DFT results

Calculations on LiBO2 [I-42d, no. 122] (compare: mixture) with DFT (LDA) yield a V_LDA of 6.90 Å^3/atom and a LDA formation energy of -2.728 eV atom⁻¹. Measurements on LiBO2 (P21/c) find a volume of 9.26 Å³/atom (diffraction) and a formation enthalpy of -1019.2 kJ/mol (298.15 K).

Calculations on Rb2KScF6 [R3, no. 146] (compare: structure) with DFT (LDA) yield a V_LDA of 17.90 Å^3/atom and a LDA formation energy of -3.483 eV atom⁻¹. As measured, Rb2KScF6 (P21/c) has a volume of 18.17 Å³/atom (150 K, diffraction).

Calculations on Pb2Th3O8 [I4/mmm] (compare: mixture) with DFT (LDA) yield a V_LDA of 15.58 Å^3/atom and a LDA formation energy of -3.327 eV atom⁻¹.

Calculations on Pr3Pt3Bi4 [I-43d, no. 220] (compare: mixture) with DFT (LDA) (remark: 4f levels left out) yield a V_LDA of 24.81 Å^3/atom and a LDA formation energy of -0.875 eV atom⁻¹.

With DFT (LDA), we obtain for LiOH [P4/nmm, no. 129] (compare: structure) a V_LDA of 7.94 Å^3/atom and a LDA formation energy of -1.771 eV atom⁻¹. Experiment gives it a volume of 9.08 Å³/atom (diffraction) and a formation enthalpy of -484.93 kJ/mol (298.15 K).

Calculations on Sr2RuN2 [I4/mmm, no. 139] (compare: mixture) with DFT (LDA) yield a V_LDA of 17.95 Å^3/atom and a LDA formation energy of -0.655 eV atom⁻¹.

Calculations on CsTaTe3 [P63/mmc, no. 194] (compare: unasked) with DFT (LDA) yield a V_LDA of 32.57 Å^3/atom and a LDA formation energy of -0.597 eV atom⁻¹.

Calculations on Ta4MoC5 [I4/m] (compare: mixture) with DFT (LDA) yield a V_LDA of 10.61 Å^3/atom and a LDA formation energy of -0.537 eV atom⁻¹.

With DFT (LDA), we obtain for Li3NbO4 [P2/c, no. 13] (compare: structure) a V_LDA of 8.82 Å^3/atom and a LDA formation energy of -2.716 eV atom⁻¹. Measurements on Li3NbO4 (C2/m) find a volume of 9.39 Å³/atom (20 K, diffraction).

With DFT (LDA), we obtain for PdAl [P213] (compare: mixture) a V_LDA of 13.90 Å^3/atom and a LDA formation energy of -0.965 eV atom⁻¹. In experiments on PdAl (phase not stated), the formation enthalpy is -185 kJ/mol.

Calculations on K2PtBr4 [P4/mmm] (compare: mixture) with DFT (LDA) yield a V_LDA of 30.25 Å^3/atom and a LDA formation energy of -1.112 eV atom⁻¹. In experiments on K2PtBr4 (P4/mmm), the formation enthalpy is -923.4 kJ/mol.

Calculations on TlSe-type InGaTe2 [I4/mcm] (compare: elements) with DFT (LDA) yield a V_LDA of 27.48 Å^3/atom and a LDA formation energy of -0.254 eV atom⁻¹.

Calculations on Pt2C2O2Cl3 [Cm, no. 8] (compare: mixture) with DFT (LDA) yield a V_LDA of 18.10 Å^3/atom and a LDA formation energy of -0.624 eV atom⁻¹.

Calculations on YNi2Ge2 [I4/mmm] (compare: unasked) with DFT (LDA) yield a V_LDA of 15.15 Å^3/atom and a LDA formation energy of -0.782 eV atom⁻¹.

Calculations on LiPt [P-6m2] (compare: elements) with DFT (LDA) yield a V_LDA of 13.05 Å^3/atom and a LDA formation energy of -0.619 eV atom⁻¹. Measurements on it find a volume of 13.62 Å³/atom (diffraction).

Calculations on Rb9Ni8O17 [Imm2, no. 44] (compare: mixture) with DFT (LDA) yield a V_LDA of 18.40 Å^3/atom, a LDA formation energy of -1.302 eV atom⁻¹ and a largest atomic magnetic moment in the local density approximation of 0.74 Bohr magnetons.